Simulation summary

SrLaF5 in P4/mmm by WC (remark: doubtful: it includes the strain energy of another functional's geometry) => heat of formation -4.16 eV/atom
LiAgIn2Se4 in I-4, biaxial ε∥ = +1%, (100) plane by HSE06 => calculated Eg 1.76 eV
Ge3SnSeTe3 in R3m by PBEsol => calculated Eg 0.38 eV
Pd6CoIn2 in C2/m by PBEsol => mass density 11.18 g cm⁻³, average nearest-neighbour interatomic distance 2.662 Å, cell length a 7.396 Å, b lattice parameter 4.603 Å, cell length c 8.143 Å, angle between the a and c axes of the conventional cell 96.76 degrees
Sr2YScCu4Zn4 in C2/m, in the Sr2YScAu4Zn4 lattice by r2SCAN+rVV10+SOC => mean density of states in a window of roughly ±0.4 eV centred on EF 0.727 states/eV per atom
Sb2S3 in R-3c, at 1.5 GPa by HSE06 => change in cell volume -9.865 %
In2Te3 in Cmc21, biaxial ε∥ = +1%, (001) plane by HSE06+D3 => average volume per atom 34.7 Å^3/atom [experiment: unstrained In2Te3 (F-43m): volume = 35.18 Å³/atom (diffraction)]
Pb2Sc2S3Po2 in P-3m1 by rev-vdW-DF2 => average volume per atom 26.7 Å^3/atom
In2Si5 in R-3m by r2SCAN => heat of formation 0.52 eV/atom
Mn2Pd4InSn in R-3m, spins alternating (0001) planes by PBEsol => net spin moment 0.00 μB/atom
PbHfO3 in Ima2, sheared by +1.5% between the [001] and [010] axes by HSE06 => calculated smallest valence-to-conduction band gap at the same k-point 3.554 eV, harmonic mean of the directional hole effective masses 1.304 m₀, E_strain 0.521 meV atom⁻¹, shearing stress 0.717 GPa [experiment: unstrained PbHfO3 (perovskite, Pbam): band gap = 3.4 eV (optical measurement)]
Bi2Sb2STe5 in R3m, uniaxial strain ε = +2% along [11-20] by HSE06+D3 => average volume per atom 32.1 Å^3/atom
SrPdP6 in C2/m by sX-LDA (remark: doubtful) => harmonic mean of the directional hole effective masses 0.280 m₀
TaNiB in Cmcm by MACE-MPA-0 (machine-learned potential) => average volume per atom 11.1 Å^3/atom
Zr3Nb3Ge2Si in P-62m by PBEsol => average volume per atom 18.0 Å^3/atom
La2OS2 in P4/nmm by vdW-DF-C09 (remark: without LO-TO splitting) => ω_max(Γ) 477 1/cm